C₁₀H₆Se₂ in P1̄, -1% biaxial strain in the (001) plane | rVV10 | volume 11 Å^3/atom [experiment: unstrained C10H6Se2 (P-1): volume 12.25 Å³/atom (298 K, diffraction)]
monoclinic LaTaO₄ | DFT-HSE06 | calculated smallest direct gap 5.099 eV
InAl3P3Sb in Pmm2 | rSCAN | volume 24 Å^3/atom
PdAg2CuIn2 in P3m1 | optB86b-vdW (remark: doubtful: it includes the strain energy of another functional's geometry) | E_form -0.1 eV atom⁻¹